DFT results

With DD-RSH-CAM, we obtain for In5LiS4Se4 (space group No. 111) a computed electronic band gap of 2.4 eV.
When Te (P3221) is measured, the highest zone-centre phonon is 142 cm⁻¹ (Raman). With r2SCAN, we obtain for tellurium-I (remark: without LO-TO splitting) a top zone-centre optical mode of 143 cm-1.